Simulation summary

Formula  Symmetry  Case  Theory  Remark  Result  experimental value
delta-NbN  -  -  PBE  -  cell volume per atom 11 A^3/atom  volume 10.47 Å³/atom (diffraction)
HfWC  P3m1  -  WC  -  E_form -0.5 eV per atom  -
GaInAsSb  P3m1  -  HSE06  -  calculated minimum direct energy gap 0.263 eV  -
VS2  -  2D sheet, uniaxial strain of +3% in the sheet plane, transverse to the shortest primitive vector  PBEsol  -  E_vac − EF 6.0 eV  -
GaAlO3  R3m  -3% axial strain in the [1-100] direction  HSE06@PBE  -  calculated energy gap 3.7 eV  GaAlO3 (alloy, R-3c): band gap 6.45 eV (film, XPS energy-loss onset)
HfMoO5  I4mm  7.5 GPa  PBEsol  -  cell volume per atom 18 A^3/atom  -
Ba2SbTaO6  P4/mmm  -  r2SCAN  -  cell volume per atom 15 A^3/atom  -
D019 Ti3Sn  -  6 GPa  PET-OMAD-S (machine-learned potential)  -  cell volume per atom 16 A^3/atom  -
AlNi2Cu2  R-3m  -  PET-OMat-S (machine-learned potential)  -  minimum optical phonon frequency ω_min at the Γ point (imaginary modes negative) 81.73 cm^-1  -
HfZrTi2N4  C2/m  -  AM05  doubtful: it includes the strain energy of another functional's geometry  E_form -1.8 eV per atom  -
high tridymite (SiO2)  -  -0.8% axial strain in the [0001] direction  RPBE  -  calculated minimum direct energy gap 5.937 eV  unstrained SiO2 (P42/mnm): optical gap 8.75 eV (single crystal, 290 K, optical absorption threshold)
GeSi4C4Sn  Imm2  (001) in-plane biaxial strain of -1%  PBE  -  longest C–neighbour distance in the first coordination sphere 1.958 Å; strain perpendicular to the (001) plane 0.668 %  -